Simulation summary

Au3Y2Ge in Pmm2 was studied in r²SCAN, where its unit-cell parameter a equals 3.528 Å, its b-axis length equals 4.476 Å, its lattice parameter c equals 8.051 Å, its ρ_calc equals 10.99 g/cm^3, its average nearest-neighbor distance ⟨d_NN⟩ equals 2.762 Å and its mean bond length at the Ge site for 3-fold coordination equals 2.557 Å. As substituting for Te in Pb4S2SeTe in P-1 (1 in 4) was studied in r²SCAN, where its unit-cell parameter a equals 4.325 Å, its b-axis length equals 7.484 Å, its lattice parameter c equals 15.08 Å, its average nearest-neighbor distance at the 6-coordinate dopant site equals 2.996 Å and its volume change per atom equals -1.778 %. tellurium(IV) oxide in Ima2 was studied in HSE06, where its unit-cell parameter a equals 6.890 Å, its b-axis length equals 13.20 Å, its lattice parameter c equals 4.580 Å, its ρ_calc equals 5.090 g/cm^3, its average nearest-neighbor distance ⟨d_NN⟩ equals 1.869 Å and its minimum interatomic distance equals 1.848 Å. As measured, TeO2 (paratellurite, P41212) has a density of 5.9 g/cm³ (single crystal, 293 K). Within r²SCAN, GaCu3Au4 in Fmmm (remark: doubtful: the k-mesh, or the interpolation on it, may be too coarse) is found to have a unit-cell parameter a of 6.039 Å, a b-axis length of 5.997 Å and a lattice parameter c of 13.23 Å. Within r²SCAN, L21 GaNi2Sc is found to have a unit-cell parameter a of 5.987 Å, a ρ_calc of 7.181 g/cm^3, an average nearest-neighbor distance ⟨d_NN⟩ of 2.593 Å and a minimum interatomic distance of 2.593 Å. Measurements on GaNi2Sc (Fm-3m) find a = 6.025 Å (diffraction). Within r²SCAN, Sn2K2S5 in C2/c is found to have a unit-cell parameter a of 11.13 Å, a b-axis length of 7.835 Å and a lattice parameter c of 11.68 Å. BiAgBaS3 in P21/m was studied in r²SCAN, where its unit-cell parameter a equals 8.555 Å, its b-axis length equals 4.174 Å and its lattice parameter c equals 9.200 Å. The Ge_In defect (next to 3 As, 2 In and 1 Sb) in In3AsSb2 in P1 (1 in every 18 substituted) was studied in PBEsol, where its unit-cell parameter a equals 4.302 Å, its b-axis length equals 4.322 Å, its lattice parameter c equals 8.535 Å, its average nearest-neighbor distance at the 6-coordinate dopant site equals 2.862 Å and its volume change per atom equals -0.164 %. The Cd_Mg defect in Sn3Mg4Ca in P4/mmm (25% Cd doping) was studied in r²SCAN, where its unit-cell parameter a equals 4.727 Å, its lattice parameter c equals 9.542 Å, its average nearest-neighbor distance at the 4-coordinate dopant site equals 2.912 Å and its volume change per atom equals 0.375 %. Within HSE06, the Mn_Fe defect in FeLiSi2O6 pyroxene in C2/c (1 in every 4 substituted) (remark: not the ground state) is found to have a unit-cell parameter a of 9.640 Å, a b-axis length of 8.648 Å, a lattice parameter c of 5.327 Å, an average nearest-neighbor distance at the 6-coordinate dopant site of 2.019 Å and a volume change per atom of -0.659 %. A (001) surface slab of ZnRh2La2 (film thickness ~12 Å, plane indexed on the ordered lattice) was studied in PBEsol, where its unit-cell parameter a equals 5.501 Å, its b-axis length equals 10.02 Å, its average nearest-neighbor distance ⟨d_NN⟩ equals 2.590 Å and its thickness between the outermost atoms equals 10.49 Å. The Te_Se defect (site 1 of 2) in Y8C3NSe4 in R-3m (1 in every 8 substituted) was studied in r²SCAN, where its unit-cell parameter a equals 7.514 Å, its lattice parameter c equals 19.74 Å, its average nearest-neighbor distance at the 6-coordinate dopant site equals 2.990 Å and its volume change per atom equals 1.441 %.